Computed values

Cu2 Mn1 Te2 in C2/m; r²SCAN+rVV10; heat of formation: -0.2 eV atom⁻¹
Cl2 Pt4 Se3 in Pmmm; r²SCAN+rVV10; heat of formation: -0.4 eV atom⁻¹
C2H4O3Se in P-1; r²SCAN+D4; V/N: 10 Å3/atom
Cd1 Li4 S7 Sn2 in Cc; r2SCAN; magnetic moment per atom: 0.0 Bohr magnetons per atom
LiVPd2 in I4/mmm; r2SCAN; V/N: 14 Å3/atom
Fe1 Mo1 Si1 in Pnma; r2SCAN; highest magnetic moment on any atom: 2.43 μB; saturation magnetic polarisation Js: 0.00 T; absolute value of the spin polarization at EF: 0.0 %; energetic preference for ferromagnetism over the lowest-lying alternative ordering: -31.2 meV per magnetic atom
NaTl2InF6 in Fm-3m; r²SCAN with spin-orbit coupling; r2SCAN+SOC band gap: 4.64 eV
thorianite (ThO2); r2SCAN; heat of formation: -4.2 eV atom⁻¹; vs experiment: formation enthalpy -1227 kJ/mol (298.15 K, quoted from Huber et al.)
Cs1 Ga1 H4 in Pnma; PBEsol; heat of formation: -0.2 eV atom⁻¹
Fe2 Mn5 S8 in P-42m; r2SCAN; heat of formation: -0.9 eV atom⁻¹
double perovskite K2LiScF6; r2SCAN; volumetric mass density: 3.03 g/cm³; energy above the convex hull of competing phases: -19 meV per atom; crystal binding energy relative to isolated atoms: 4.87 eV atom⁻¹
Ag1 Lu2 Se4 Tl1 in R-3m; HSE06; calculated lowest direct bandgap: 2.75 eV